First-principles data

Compound  Symmetry  Case  Method  Result  measured
ZrCl4  P2/c  -  DFT-HSE06  computed minimum direct band gap 4.81 eV  -
gallium niobate (GaNbO₄)  No. 12  -  DFT-HSE06  computed minimum direct band gap 5.53 eV; mass density 5.07 g/cm^3; energy above the convex hull of competing phases -14 meV atom⁻¹  -
2H-molybdenum diselenide  No. 194  -  DFT-HSE06  computed minimum direct band gap 1.81 eV; computed electronic band gap E_g with SOC included 1.57 eV  smallest direct gap = 1.54 eV (spectroscopic ellipsometry), band gap = 1.14 eV (2H, single crystal, 300 K, photoluminescence)
Y2Be3N4  Fmmm  -  DFT-HSE06  computed minimum direct band gap 1.79 eV; computed electronic band gap E_g with SOC included 1.74 eV  -
Na₂AcF₅  No. 63  -  PBE0  computed minimum direct band gap 9.03 eV; computed electronic band gap E_g with SOC included 8.86 eV; mass density 4.91 g/cm^3; energy above the convex hull of competing phases 108 meV atom⁻¹  -
MgAl₄As₄Te  No. 36  -  DFT-HSE06  computed minimum direct band gap 2.26 eV; computed electronic band gap E_g with SOC included 2.13 eV  -
thallium metavanadate (TlVO₃)  No. 57  -  DFT-HSE06  computed minimum direct band gap 4.08 eV; computed electronic band gap E_g with SOC included 3.99 eV  -
aluminium phosphate (AlPO₄)  No. 2  -  DFT-HSE06  computed minimum direct band gap 7.56 eV  -
Sr₅V₃O₁₃  No. 176  -  DFT-HSE06  computed minimum direct band gap 3.51 eV; mass density 4.05 g/cm^3; energy above the convex hull of competing phases 2 meV atom⁻¹  -
Ti₅O(AsO₄)₆  No. 148  -  DFT-HSE06  computed minimum direct band gap 4.89 eV; computed electronic band gap E_g with SOC included 4.88 eV; mass density 3.12 g/cm^3; energy above the convex hull of competing phases -4 meV atom⁻¹  -
LuAuSn  F-43m  -  DFT-HSE06  computed minimum direct band gap 1.30 eV; computed electronic band gap E_g with SOC included 0.00 eV  -
Ca₃CuGa₂P₃S  No. 160  non-spin-polarized  DFT-r2SCAN  computed minimum direct band gap 0.77 eV  -